First-principles data

r2SCAN+rVV10 run on Hf2CuNaSe5 in #63, neutral vacant Se site, Se-rich finished: defect formation energy = 3.22 eV
r2SCAN run on VBaKO4 (210) surface in #62 finished: surface energy = 0.52 J/m²
HSE06 run on HgMg3Te4 in #215 finished: net moment = 0.00 μB per atom
r2SCAN run on orthorhombic NiMnGe (210) surface finished: adsorption energy of H by r2SCAN = -0.71 eV, adsorption energy of O by r2SCAN = -0.18 eV, adsorption energy of H less that of O by r2SCAN = -0.53 eV
r2SCAN+rVV10 run on CdC6H6O6N2·5H2O in #15 finished: calculated band gap = 4.07 eV
r2SCAN run on Mg2GeSe4 in #62 finished: net moment = 0.00 μB per atom
r2SCAN+rVV10 run on CuLuSrS3 in #63 finished: volume = 20.8 Å³ per atom [expt.: volume = 21.15 Å³/atom (298 K, diffraction)]
r2SCAN run on Ga2Fe3Mn4 in #2 finished: energy of the cheapest swap of two unlike atoms = -0.03 eV
r2SCAN run on CoSr3N3 in #176 finished: volume = 18.9 Å³ per atom
r2SCAN run on SnLaO (201) surface in #129 (remark: on (201), next to La and Sn) finished: barrier to splitting gaseous H2 in r2SCAN = 0.825 eV, barrier to splitting adsorbed H2 in r2SCAN = 0.89 eV, transition-state energy for splitting H2 in r2SCAN = 0.83 eV, energy of H2's fragments side by side in r2SCAN = 0.40 eV
G0W0 from r2SCAN run on VKOF4 in #14 finished: calculated least direct gap by G0W0 with spin-orbit coupling = 7.30 eV, calculated excess of the least direct gap over the band gap by G0W0 with spin-orbit coupling = 0.00 eV
HSE06 run on monoclinic ZrLi2O3 in #15 finished: energy of formation = -2.84 eV per atom [expt.: formation enthalpy = -1760.2 kJ/mol, or -3.0405 eV/atom (298.15 K)]
r2SCAN+rVV10 run on Mo3N2 in Immm, (011) surface finished: surface energy = 2.56 J/m²
HSE06 run on Dy2PbTe in I41/amd (remark: 4f levels left out) finished: calculated band gap = 0.00 eV
r2SCAN run on CuZn2GaSe4 in I-4, (110) surface (remark: may be polar) finished: surface energy = 0.51 J/m²
HSE06 run on Zn2GeS4 in I-4 finished: calculated band gap = 3.11 eV